DFT results

## PtNiGeSi(100) surface (Pmn2$_{1}$), 7.0 Å thick layer
DFT (PBEsol) results
work function: 4.83 eV

## WCu$_{5}$(10-10) surface (P6$_{3}$22), 11.6 Å thick layer
DFT (PBEsol) results
surface energy: 2.38 J/m²

## Al$_{2}$NP (Pmc2$_{1}$)
DFT (PBE) results
volume: 15.0 Å³ per atom

## MoSeTe (P-6m2), neutral tellurium vacancy defect, relative to the pure elements, supercell of 24 atoms
rev-vdW-DF2 results
formation energy: 2.31 eV

## TiN (I4/mmm), carbon on the nitrogen site, 6.25% C-doped, under -0.75% (001) epitaxial strain
DFT (PBEsol) results
density of states within about 0.4 eV of the Fermi level: 0.395 states/eV per atom

## rhombohedral CrCl3 (R-3), sheet, 1 layer
DFT-LDA results
magnetic moment: 0.75 μB per atom

## Al2InGaO6 (R3)
DFT (PBEsol) results
elastic constant C33: 321.1 GPa
elastic constant C44: 98.29 GPa
highest zone-centre vibration of the computed cell: 689.8 cm⁻¹
energy of mixing from In3GaO6 and Al3GaO6 in the R3 structure: 29.90 meV/atom
Poisson's ratio (Hill average): 0.275
longitudinal speed of sound in a polycrystal: 7.833 km/s

## Li2TaNbO6 (R-3), (11-20) surface, 5.2 Å film
WC results
remark: doubtful: the cells may differ in a second way, such as a distortion that only some of them made, so their differences needn't come from the stated change
theoretical band gap: 3.52 eV

## HfGeZrTiO8 (P2)
MACE-MPA-0 (machine-learned potential) results
elastic Debye temperature: 411.4 K

## HfTiSe$_{2}$Te$_{2}$ (P2/m), atomically thin sheet, 1-layer
r2SCAN+rVV10 results
work function: 5.02 eV

## Mn$_{2}$SbPSe$_{6}$ (R3), atomically thin sheet, 2 layers thick
rVV10 results
magnetic moment: 0.80 μB per atom

## ScInGaN$_{3}$ (P3m1)
PET-OMat-S+D3(BJ) (machine-learned potential) results
lowest optical phonon at the zone centre (negative if imaginary): 108.7 cm⁻¹

## HfZr$_{2}$Se$_{6}$ (R-3), atomically thin sheet, 1-layer
PET-OMat-S+D3(BJ) (machine-learned potential) results
cleavage energy: 0.44 J/m²

## Y$_{3}$ScO$_{6}$ (P3m1)
DFT-LDA results
theoretical widest gap near the Fermi level: 3.607 eV
theoretical gap between filled and empty levels: 3.607 eV

## Mg$_{2}$Zn$_{4}$S$_{3}$Te$_{3}$ (Cm)
PET-OMAD-S (machine-learned potential) results
bulk modulus: 53 GPa

## TiO$_{2}$, slab model of the (100) surface, roughly 14 Å in thickness, outermost O sites occupied by Se
DFT (PBE) results
work function: 5.55 eV

## TaSnS$_{2}$Se$_{2}$ (Pm)
r2SCAN+rVV10 results
theoretical band gap: 0.00 eV

## Co$_{2}$Ni$_{3}$Cu$_{2}$(11-20) surface (R3m), 3.7 Å thick layer
EAM (force field) results
surface energy: 2.05 J/m²

## SnGe (Imm2)
DFT (r2SCAN) results
density of states within about 0.4 eV of the Fermi level: 0.066 states/eV per atom

## Mo (Im-3m), (111) surface, 9.9 Å film
PET-MAD-S 1.6 (machine-learned potential) results
surface energy: 3.24 J/m²
lab value: Mo (Im-3m): mean surface energy 3 J/m²

## WMoO$_{6}$ (Pm), atomically thin sheet, 1-layer
DFT-LDA results
remark: doubtful
ionization energy: 8.47 eV

## Si$_{3}$N$_{4}$, slab model of the (0001) surface, roughly 7 Å in thickness, outermost N sites occupied by P
DFT-LDA results
theoretical smallest direct gap: 1.658 eV

## Al$_{3}$PN$_{2}$(110) surface (Cmc2$_{1}$), 10.1 Å thick layer
DFT-LDA results
electron affinity: 3.75 eV

## MoGeC2 (P3m1), (11-20) surface, 6.4 Å film
PET-OMat-S (machine-learned potential) results
surface energy: 1.71 J/m²

## KCu$_{4}$S$_{3}$ (P4/mmm), selenium on the sulfur site (8-fold site), substituted fraction x = 1/12
DFT (PBEsol) results
lattice constant a: 3.809 Å
lattice constant c: 9.228 Å
mean distance from the doped site to its 8 nearest neighbours: 2.516 Å
change in volume per atom: 1.011 %

## Lu2TaNbO8 (P2)
MACE-MPA-0 (machine-learned potential) results
formation energy: -3.38 eV per atom

## tetragonal ZrO$_{2}$(100) surface, 7.2 Å thick layer
DFT-LDA results
electron affinity: 2.82 eV
lab value: ZrO2 (phase not stated): electron affinity 2.07 eV

## TiSiO$_{4}$(010) surface (Cmmm), 12.6 Å thick layer
DFT (PBEsol) results
theoretical band gap: 1.08 eV

## H$_{5}$P$_{3}$O$_{10}$ (P-1)
r2SCAN+D3(BJ) results
electron effective mass: 0.52 electron masses

## TiSnS$_{2}$Se$_{2}$ (P2/m)
PBE+D3(BJ) results
formation energy: -0.78 eV per atom

## TiS (P-6m2), (11-20) surface, 6.4 Å film
DFT (PBE) results
work function: 3.67 eV

## Mg2ZnCd5O8 (Cm)
AM05 results
electron effective mass: 0.14 electron masses